Calculated properties

LDA gives orthorhombic YWN₃ (yttrium tungsten nitride) (Ama2) (remark: doubtful: it includes the strain energy of another functional's geometry) a formation energy from the elements of -1.3 eV per atom.
HSE06 predicts that rhombohedral CaMgPtGaO₆ (R3) has an elastic stiffness c33 of 226.9 GPa, an elastic stiffness c44 of 66.85 GPa, a maximum zone-centre phonon frequency ω_max of the modelled cell of 740.3 1/cm, an alloy formation enthalpy from the R3 parent compounds Mg₂PtGaO₆ and Ca₂PtGaO₆ of 43.65 meV/atom, a Poisson's ratio ν_H in the Hill approximation of 0.334 and a longitudinal sound velocity v_l (polycrystalline) of 6.460 km s⁻¹.
HISS gives monteponite (cadmium oxide) (-1.6% biaxial strain in the (001) plane) a volume of 13 A^3/atom. As measured, unstrained CdO (Fm-3m) has a volume of 12.95 Å³/atom (diffraction).
PBEsol predicts that SrCaSbI (R3m) has a n_avg (long-wavelength limit, mean over directions) of 2.654.
SCAN gives Nb2ZrTiN4 (P3m1) (remark: doubtful: it includes the strain energy of another functional's geometry) a formation energy from the elements of -1.6 eV per atom.
PBEsol predicts that tetragonal intermetallic BaMgAg (P4/nmm) has an elastic stiffness c44 of 10.92 GPa, an orientationally averaged unscreened plasma frequency of 3.983 eV, an intraband plasma frequency ω_p (E ∥ ab) of 4.551 eV, a Drude plasma energy ħω_p along the c axis of 2.482 eV, an orientation-averaged ρλ product of 16.06 10⁻¹⁶ Ω m² and a ρ_0λ within the basal plane of 12.67 10⁻¹⁶ Ω m².
HSE06 gives LiMgLaPd2 (I-4m2) (+1.6% uniaxial strain along [100], other dimensions held) a DOS within ~0.2 eV of E_F of 0.452 states/eV per atom.
r2SCAN predicts that L12 TiIr₃ has a DOS within ~0.2 eV of E_F of 0.657 states/eV per atom and an average electron speed at the Fermi level of 4.880 10⁵ m/s.
WC gives Ni3Au3Pd2 (C222) a DOS within ~0.4 eV of E_F of 1.342 states/eV per atom, a spin polarization ratio near the Fermi energy of -51.01 % and a largest local spin magnetic moment μ_spin of 0.694 μB.
r2SCAN gives orthorhombic TiNbO₄ (titanium niobium oxide) (Cmmm) (remark: without LO-TO splitting) a maximum zone-center phonon frequency (no LO-TO splitting) of 655 1/cm.
HSE06 predicts that tetragonal ordered AgI₀.₇₅Br₀.₂₅ (I4̄2m) has a calculated electronic band gap of 2.5 eV.
HSE06+D3(BJ) gives trigonal ZrP₂O₆F₂ (P3̄m1) (remark: without LO-TO splitting) a maximum zone-center phonon frequency (no LO-TO splitting) of 1178 1/cm.
r2SCAN gives tetragonal intermetallic ZrTi₂Mo (P4/mmm) a cell parameter a of 3.228 Å, a lattice parameter c of 6.940 Å, a ρ_calc of 6.498 g/cm³ and an average nearest-neighbor distance ⟨d_NN⟩ of 2.787 Å.
mTASK gives NaLiTiF6 (P312) a calculated electronic band gap of 6.4 eV.
BLYP predicts that tetragonal intermetallic HfPtPdZn (I4̄m2) has a formation energy from the elements of -0.8 eV per atom.
PBEsol predicts that trigonal NaIrSe₂ (sodium iridium selenide) (P3̄m1) has a hole effective mass (harmonic mean over directions) of 0.914 mₑ, a shear modulus (VRH average) of 33.44 GPa, a polycrystalline Young's modulus (Hill) of 85.37 GPa, an elastic stiffness c11 of 145.3 GPa and an elastic stiffness c12 of 50.48 GPa.
PBEsol gives tetragonal LaAgSi (lanthanum silver silicide) (I4₁md) (-2.4% biaxial strain in the (001) plane) (remark: without LO-TO splitting) a maximum zone-center phonon frequency (no LO-TO splitting) of 319 1/cm.
r²SCAN-L predicts that BeZnS2 (R3m) (+1.6% biaxial strain in the (0001) plane) has a strain-induced change in total energy of 4.270 meV/atom and an average in-plane stress (tensile positive) of 2.698 GPa.
HSE06 gives monoclinic Cd₃Ga₃Sb₃SeS₂ (Cm) an avg. distance from Se to its 4 NNs of 2.644 Å and an avg. distance from S to its 4 NNs of 2.545 Å.
MACE-MPA-0 (machine-learned potential) gives tetragonal intermetallic Y₂ZrZn (P4mm) a bulk modulus B of 51 GPa.
PBEsol gives cubic Cd₄In₆O₁₂Te (I4̄3m) (remark: doubtful) a mean clamped-ion dielectric constant of 5.086 and a n_avg (long-wavelength limit, mean over directions) of 2.255.
AM05 predicts that tetragonal intermetallic TiTa₂ (I4/mmm) has a calculated electronic band gap of 0.0 eV.
r2SCAN predicts that K3Li3P2 (R-3m) (remark: without LO-TO splitting) has a maximum zone-center phonon frequency (no LO-TO splitting) of 562 1/cm.
r²SCAN+D3(BJ)-ATM predicts that hexagonal TlGaSSe (P6₃mc) has a formation energy from the elements of -0.4 eV per atom.
r2SCAN gives rhombohedral Ca₂LaNbO₆ (calcium lanthanum niobium oxide) (R3̄) a volume of 14 A^3/atom.
HSE06 predicts that hexagonal Rb₂Ag₂SeTe (P6̄m2) (-3% biaxial strain in the (10-10) plane) has a lattice parameter c of 9.912 Å, a ρ_calc of 5.226 g/cm³, an average nearest-neighbor distance ⟨d_NN⟩ of 2.988 Å, a shortest Se nearest-neighbour distance of 2.689 Å, a longest Se–X distance (X = first-shell neighbor) of 2.744 Å and an out-of-plane strain ε_⊥ for the (101̄0) orientation of 1.812 %.
vdW-DF-cx gives tetragonal ordered RuGe₀.₂Si₀.₈ (P4/mmm) (remark: doubtful: it includes the strain energy of another functional's geometry) a formation energy from the elements of -0.6 eV per atom.
PET-OMAD-S (machine-learned potential) predicts that monoclinic ordered PbSe₀.₆Te₀.₄ (C2/m) has a formation energy from the elements of -0.5 eV per atom.
PBEsol predicts that tetragonal NiAg₂Si (nickel silver silicide) (I4̄m2) (remark: without LO-TO splitting) has a maximum zone-center phonon frequency (no LO-TO splitting) of 221 1/cm.
HISS predicts that hexagonal Pd₂AsTe (P6̄m2) has a volume of 19 A^3/atom.
LDA predicts that tetragonal intermetallic TaAlW₆ (P4/mmm) (remark: doubtful) has a DOS within ~0.2 eV of E_F of 0.752 states/eV per atom.
r2SCAN predicts that cubic intermetallic TaTiW₂ (Fm3̄m) has a formation energy from the elements of 0.0 eV per atom.